Computed values

* orthorhombic ScNiAl4 (space group No. 63): r²SCAN room-temperature resistivity 18 uOhm cm
* antiperovskite Sc3InN (space group No. 221): r²SCAN room-temperature resistivity 21 uOhm cm
* YAuSi (space group P-6m2): r²SCAN room-temperature resistivity 32 uOhm cm
* hexagonal TiNbGaC (space group No. 186): GGA-PBEsol room-temperature resistivity 21 uOhm cm
* Ba2Cu2I (space group P-6m2): GGA-PBEsol room-temperature resistivity 56 uOhm cm
* CsAu2Ga (space group R-3m): GGA-PBEsol room-temperature resistivity 52 uOhm cm
* tetragonal ScSn2 (space group No. 141): r²SCAN room-temperature resistivity 31 uOhm cm
* tetragonal NbGeAs (space group No. 129): r²SCAN room-temperature resistivity 62 uOhm cm
* hexagonal YCuSi (space group No. 187): r²SCAN room-temperature resistivity 25 uOhm cm
* C49-titanium disilicide: r²SCAN room-temperature resistivity 17 uOhm cm; vs observed: resistivity = 75 μΩ cm (C49, approximate)
* orthorhombic CeSi5 (space group No. 71): GGA-PBEsol room-temperature resistivity 14 uOhm cm
* rhombohedral Zr2CO (space group No. 166): r²SCAN room-temperature resistivity 17 uOhm cm
* trigonal Pt2GaAl2 (space group No. 164): GGA-PBEsol room-temperature resistivity 8 uOhm cm
* tetragonal TaSiAs (space group No. 129): r²SCAN room-temperature resistivity 42 uOhm cm; vs observed: TaSiAs (P4/nmm): resistivity = 154 μΩ cm (nanostructure, 255 nm, 300 K, four-terminal resistance)
* Hf2Ni (space group I4/mcm): GGA-PBEsol room-temperature resistivity 120 uOhm cm
* ScTaOs2 (space group Fm-3m): r²SCAN room-temperature resistivity 5 uOhm cm
* KHg2-type SrAl2: r²SCAN room-temperature resistivity 28 uOhm cm
* monoclinic KPdPb (space group No. 11): GGA-PBEsol room-temperature resistivity 57 uOhm cm
* tetragonal RhCuAl2 (space group No. 123): GGA-PBEsol room-temperature resistivity 10 uOhm cm
* tetragonal Li3PdH3 (space group No. 123): r²SCAN room-temperature resistivity 22 uOhm cm
* NaVB4 (space group P6/mmm): r²SCAN room-temperature resistivity 16 uOhm cm
* hexagonal ordered W0.75Mo0.25C (space group No. 187): GGA-PBEsol room-temperature resistivity 10 uOhm cm
* Ba2Pd (space group R-3m): r²SCAN room-temperature resistivity 27 uOhm cm
* CsCu2Si (space group R-3m): r²SCAN room-temperature resistivity 26 uOhm cm